Task: estimate the r²SCAN+rVV10, averaged at 300 K result for InBr (space group Pm-3m).
Answer: mean hole mass 0.27 mₑ

Task: estimate the r²SCAN+rVV10 result for Pr2Rh3Ge (space group R-3m).
Answer: volume 18.5 Å³ per atom

Task: estimate the r²SCAN+rVV10 result for CdHgGeSe₄ (space group I-4).
Answer: magnetic moment 0.00 μB per atom

Q: What does PBEsol, quasi-harmonic to first order give for Ru₄ThSb₁₂ (space group Im-3)?
A: The mean linear thermal expansion at 300 K by PBEsol is 8.7 10⁻⁶/K, the mean linear thermal expansion from 300 to 1000 K by PBEsol is 9.0 10⁻⁶/K, the mean Grüneisen parameter at 300 K by PBEsol is 1.67 and the thermal pressure coefficient at 300 K by PBEsol is 2.83 MPa/K.

Q: What does r²SCAN give for Tl₃MgCa₂ (space group P4/mmm)?
A: The width of the hyperbolic range of photon energy is 0.00 eV, the chroma C* is 21, the lightness L* is 86, the redness a* is 3, the yellowness b* is 21 and the least plasma energy over polarisations is 5.88 eV.

Task: estimate the r²SCAN result for Au₂NaKH₆ (space group P4/m).
Answer: density 5.37 g/cm³, energy above competing phases 72 meV/atom and cohesive energy 2.42 eV/atom

Q: What does r²SCAN give for normal spinel TiMg₂O₄ (space group Fd-3m)?
A: The electronic permittivity by r2SCAN is 3.56.

Q: What does r²SCAN+D4 give for Cu₂O₂S (space group I-4)?
A: The volume is 14.1 Å³ per atom.

Task: estimate the r²SCAN+rVV10 result for PtRhSeBr5 (space group P-1).
Answer: electron effective mass 0.96 electron masses

Task: estimate the r²SCAN result for ScSbO4 (space group Cmmm).
Answer: electron effective mass 0.39 electron masses

Task: estimate the r²SCAN result for Lu₂CaO₄ (space group Pnma) (remark: without LO-TO splitting).
Answer: highest zone-center phonon 664 cm⁻¹

Q: What does r²SCAN+rVV10 give for K2CeBr6 (space group P-31m)?
A: The magnetic moment is 0.00 μB per atom.

Task: estimate the r²SCAN+rVV10 result for Hg₅Ca₇O₆Br₁₂ (space group Pm).
Answer: formation energy -1.82 eV per atom

Q: What does r²SCAN+D4 give for Th₂AsO₅F (space group P-1)?
A: The magnetic moment is 0.00 μB per atom.

Task: estimate the r²SCAN, from the Fermi surface result for full-Heusler AlMnCo₂.
Answer: mean plasma frequency 2.20 eV

Q: What does r²SCAN, harmonic give for RhTaGe (space group Pnma) (element: Ge)?
A: The root-mean-square displacement of Ge along one axis at 298 K by r2SCAN is 0.063 Å.

Measurements on PdS (P42/m) find an optical gap of 1.6 eV (at an unstated temperature).
Q: What does HSE give for vysotskite (PdS) (space group P4₂/m)?
A: The calculated least direct gap is 1.06 eV.

Q: What does HSE give for Ga₂CaAs₂ (space group R-3m)?
A: The formation energy is -0.73 eV per atom.

Task: estimate the rev-vdW-DF2 result for ordered Sn₀.₅Ge₀.₅F₂ (space group Aem2).
Answer: formation energy -2.28 eV per atom

Q: What does r²SCAN give for Ag₅Yb (space group F-43m)?
A: The density is 10.03 g/cm³, the cohesive energy is 2.89 eV/atom and the states at Fermi level is 0.539 per eV per atom.

Task: estimate the r²SCAN+rVV10 result for PtMg₄Ba (space group Cmcm).
Answer: density 4.59 g/cm³, energy above competing phases 61 meV/atom, cohesive energy 2.97 eV/atom and states at Fermi level 0.64 per eV per atom

Task: estimate the r²SCAN result for Ba₃Si₃F₂ (space group Cmcm).
Answer: formation energy -1.78 eV per atom

Q: What does r²SCAN, for the best-conducting or the mean polarisation give for CaSrN (space group R3m)?
A: The photon energy at which transitions between bands give an ε2 of 1 for the best-conducting or the mean polarisation is 1.69 eV and the energy of the lowest plasmon for the best-conducting or the mean polarisation is 1.33 eV.

Q: What does r²SCAN give for DyPdSb (space group P63mc)?
A: The formation energy is -1.20 eV per atom.